Computed values

Q: What does r2SCAN give for cadmium lead tin sulfide (CdPb₃Sn₂S₆) (Pm) (at 6 GPa)?
A: The softest optical mode frequency at q = 0 (negative if unstable) is -89.24 cm^-1.

Q: What does AM05 give for SnHgZnGeP₄ (I4̄)?
A: The mean atomic volume is 22.4 Å3/atom.

Q: What does r2SCAN give for silver aluminium telluride (I4̄2d) (remark: without LO-TO splitting)?
A: The top zone-centre optical mode is 314 cm^-1.

Q: What does mBJ give for cadmium lead iodide (CdPb₂I₆) (C2/m)?
A: The computed band gap E_g is 2.91 eV.

Task: estimate the r2SCAN result for magnesium iron nickel carbide (MgFeNi₂C) (P4/mmm) (uniaxial strain ε = -0.5% along [100]).
Answer: density of states within about 0.2 eV of the Fermi energy 0.564 states/eV per atom, spin polarisation of the electronic states near the Fermi level 14.23 % and max. atomic spin moment m_s 2.394 Bohr magnetons

Q: What does PBE0 give for LuSi₂TaO₈ (I4̄) (same cell size and shape as LaSi₂TaO₈)?
A: The computed band gap E_g is 5.68 eV.

Q: What does r2SCAN give for intermetallic NbCoNiAl (F4̄3m) (uniaxial strain ε = +2% along [111])?
A: The softest optical mode frequency at q = 0 (negative if unstable) is 164.2 cm^-1.

Q: What does PBEsol give for BaYAuTe3 (P21/m) (remark: without LO-TO splitting)?
A: The top zone-centre optical mode is 179 cm^-1.

Task: estimate the PET-OMAD-S (machine-learned potential) result for SrFe2PAs (I4mm).
Answer: elastic stiffness constant C44 52.35 GPa, VRH Poisson's ratio 0.251, v_L (polycrystal) 4.857 km/s, shear sound speed (polycrystalline) 2.799 km/s and Θ_D (elastic) 363.1 K

Q: What does r2SCAN-L give for calcium aluminum carbide (Ca₆Al₂C) (C2/m)?
A: The density of states within about 0.2 eV of the Fermi energy is 1.192 states/eV per atom.

Task: estimate the r2SCAN result for titanium molybdenum silicide (Ti₃MoSi₂) (Fmm2).
Answer: mean atomic volume 15.0 Å3/atom

Q: What does r2SCAN give for LiNbO3-type zinc metagermanate?
A: The static dielectric constant κ is 17.9.

Q: What does PBEsol0 give for Ti₂HfSiO₈ (Cmm2) (at 6 GPa)?
A: The computed E_g (direct) is 4.139 eV.

Q: What does LDA give for CdI2-type hafnium diselenide (uniaxial strain ε = -1.6% along [112̄0])?
A: The mean atomic volume is 22.9 Å3/atom.

Q: What does PBEsol give for rubidium lead cadmium selenide (Rb₂PbCd₂Se₄) (C2/m) (uniaxial strain ε = +2% along [010])?
A: The mean atomic volume is 30.6 Å3/atom.

Task: estimate the optB88-vdW result for δ-Pd2Al3 (P-3m1) (at 1.5 GPa).
Answer: softest optical mode frequency at q = 0 (negative if unstable) 132.2 cm^-1

Q: What does MVS give for strontium calcium oxide (SrCaO₄) (C2)?
A: The CBM effective mass is 1.21 m_0.

Task: estimate the WC result for Sc₆N₃SO₂ (C2/m).
Answer: computed band gap E_g 0.00 eV

Q: What does vdW-DF-cx give for ZnMgKBO₃Br₂ (R3)?
A: The mean atomic volume is 23.0 Å3/atom.

Q: What does LDA give for cesium rubidium bromide (CsRb₂Br₃) (P3̄m1) (remark: doubtful: it includes the strain energy of another functional's geometry)?
A: The formation energy from the elements is -1.97 eV per atom.

Q: What does HSE06 give for Fr₆H₂Br₃Cl (Cm)?
A: The formation energy from the elements is -1.30 eV per atom.

Task: estimate the r2SCAN result for Zn2GeSiSb4 (I-4).
Answer: hole conductivity effective mass (directional harmonic mean) 0.083 m_0

Q: What does r2SCAN+D3(BJ)-ATM give for In₅P₂As₃ (I4̄m2)?
A: The computed band gap E_g is 0.49 eV.
Measurements on In5P2As3 (alloy, F-43m) find a band gap of 0.79 eV (film, 77 K, photoluminescence).

Task: estimate the PBEsol result for lithium tantalum nitride (LiTaN₂) (R3̄m) (remark: doubtful).
Answer: hole conductivity effective mass (directional harmonic mean) 0.777 m_0

Q: What does LDA give for Pt₄S₅Te₃ (P3m1)?
A: The density of states within about 0.4 eV of the Fermi energy is 0.280 states/eV per atom.

Q: What does BEEF-vdW give for intermetallic RhIrAl₂ (Fm3̄m)?
A: The mean atomic volume is 13.7 Å3/atom.

Task: estimate the PET-OMat-S (machine-learned potential) result for intermetallic ZrHf₂Mo (P4/mmm).
Answer: mean atomic volume 20.8 Å3/atom

Q: What does rev-vdW-DF2 give for intermetallic Mg₂ScPd₃ (P4/mmm)?
A: The formation energy from the elements is -0.79 eV per atom.

Q: What does PET-OMAD-S (machine-learned potential) give for CdPb₄STe₄ (R3̄m)?
A: The formation energy from the elements is -0.38 eV per atom.

Task: estimate the HSE06 result for Cu₃AsS₄ (I4̄2m) (remark: doubtful).
Answer: computed band gap E_g 0.72 eV
Measurements on it find a band gap of 1.2 eV.

Task: estimate the r2SCAN+rVV10 result for Sn₃TaS₅Se₃ (Pm).
Answer: incompressibility 33 GPa

Task: estimate the MACE-MPA-0 (machine-learned potential) result for BiAuF6 (Fm-3m) (remark: without LO-TO splitting).
Answer: top zone-centre optical mode 459 cm^-1